Q: What does HSE06@PBE give for TlO4Cl (F-43m)?
A: The calculated energy band gap is 6.22 eV.

Q: What does DFT-PBE give for monoclinic NbHf5N6 (C2/m, monoclinic) (under biaxial strain of -0.75% in the (001) plane)?
A: The calculated energy band gap is 0.00 eV.

Q: What does HSE06@PBE give for zincblende ZnO?
A: The calculated energy band gap is 2.44 eV.
Experimentally, ZnO (F-43m) has a band gap of 3.27 eV (zinc blende).

Q: What does DFT-PBEsol give for cubic NiRb2F6 (Fm-3m, cubic) (under biaxial strain of +2% in the (001) plane)?
A: The calculated energy band gap is 1.70 eV.

Task: estimate the TPSS result for orthorhombic IrGe (Pnma, orthorhombic) (under biaxial strain of +0.5% in the (001) plane).
Answer: calculated energy band gap 0.00 eV
In the lab, unstrained IrGe (Pnma) shows a band gap of 0 eV (a metal, no gap).

Task: estimate the GW (G0W0 from PBEsol) result for orthorhombic CdCa3O4 (Cmmm, orthorhombic).
Answer: calculated energy band gap 4.17 eV

Task: estimate the hybrid DFT (HSE06) result for orthorhombic InCuOS (Pmm2, orthorhombic) (using the NaInOS cell parameters).
Answer: calculated energy band gap 0.00 eV

Task: estimate the DFT-PBE result for orthorhombic WNbO4 (Cmmm, orthorhombic) (under biaxial strain of -2.4% in the (001) plane).
Answer: calculated energy band gap 0.00 eV

Task: estimate the optB86b-vdW result for tetragonal MoLaN3 (P4mm, tetragonal).
Answer: calculated energy band gap 0.00 eV

Q: What does DFT (r2SCAN) give for trigonal Nb4Cr2C3 (P-3m1, trigonal)?
A: The calculated energy band gap is 0.00 eV.

Q: What does HSE06@PBE give for monoclinic Hf3SiO8 (P2/m, monoclinic) (external pressure of 4 GPa)?
A: The calculated energy band gap is 4.93 eV.

Task: estimate the DFT-PBEsol result for tetragonal TiLaRbO4 (I4mm, tetragonal) ((100) biaxial strain, ε∥ = -2.4%, ε⊥ = 0).
Answer: calculated energy band gap 2.60 eV

Task: estimate the DFT-PBEsol result for rhombohedral FeTiLa2O6 (R-3, rhombohedral) (under biaxial strain of -2% in the (0001) plane).
Answer: calculated energy band gap 0.00 eV

Q: What does HSE03 give for α-quartz GeO2 (P3221, trigonal)?
A: The calculated energy band gap is 5.05 eV.
Experimentally, it has a band gap of 6.6 eV (hexagonal, quartz type).

Task: estimate the HSE06@PBE result for In6AlGaTe8 (Amm2).
Answer: calculated energy band gap 0.60 eV

Q: What does HSE06@PBE give for PbSrSn2O6 (P4mm)?
A: The calculated energy band gap is 2.65 eV.

Q: What does DFT-PBEsol give for Pb2Ge2S3Se3 (C2/m)?
A: The calculated energy band gap is 0.00 eV.

Task: estimate the DFT (r2SCAN) result for tetragonal SnPb4S3Te2 (I4mm, tetragonal) (ε_[110] = +2%, uniaxial).
Answer: calculated energy band gap 0.21 eV

Task: estimate the DFT-PBE result for rhombohedral ordered W0.5Mo0.5Zn6 (R-3m, rhombohedral) (under biaxial strain of -4.5% in the (0001) plane).
Answer: calculated energy band gap 0.00 eV

Q: What does DFT-PBEsol give for orthorhombic CSiO4 (Cmmm, orthorhombic)?
A: The calculated energy band gap is 2.24 eV.

Q: What does HSE06@PBE give for BaCdSe2 (R-3m) (at 6 GPa)?
A: The calculated energy band gap is 2.27 eV.

Task: estimate the WC result for cubic SnPt (Pm-3m, cubic) (using the CoSn cell parameters).
Answer: calculated energy band gap 0.00 eV
When unstrained SnPt (B8_1, P63/mmc) is measured, the band gap is 0 eV (a metal, no gap).

Task: estimate the PBE+SOC result for hexagonal VZrN2 (P-6m2, hexagonal).
Answer: calculated energy band gap 0.00 eV

Q: What does DFT (r2SCAN) give for monoclinic AgLiO (C2/c, monoclinic) (external pressure of 2.5 GPa)?
A: The calculated energy band gap is 1.15 eV.

Task: estimate the GW (G0W0 from PBE) result for PbGePBr (Pmn21).
Answer: calculated energy band gap 0.61 eV

Q: What does DFT-PBEsol give for Sn6S5Se (P-3m1) (remark: doubtful: the gap is so narrow that the bands may be crossed or inverted)?
A: The calculated energy band gap is 0.04 eV.

Task: estimate the PW91 result for cubic AlCoNb2 (F-43m, cubic).
Answer: calculated energy band gap 0.00 eV

Q: What does DFT (r2SCAN) give for rhombohedral Ag (R-3m, rhombohedral)?
A: The calculated energy band gap is 0.00 eV.
Experiment gives Ag (Fm-3m) a band gap of 0 eV (a metal, no gap).

Task: estimate the HSE06@PBE result for ZnSnO2 (Imma) (at 6 GPa).
Answer: calculated energy band gap 1.66 eV

Task: estimate the HSE06@PBE result for rutile ZnF2 (ε_[100] = +1.6%, uniaxial).
Answer: calculated energy band gap 6.05 eV
Experiment gives unstrained ZnF2 (P42/mnm) a band gap of 7.0 eV.

Q: What does DFT (r2SCAN) give for monoclinic ordered LiGa0.5Al0.5O2 (C2/m, monoclinic)?
A: The calculated energy band gap is 5.71 eV.

Task: estimate the GW (G0W0 from PBE) result for rhombohedral CoLiOSe (R3m, rhombohedral) (external pressure of 6 GPa).
Answer: calculated energy band gap 0.88 eV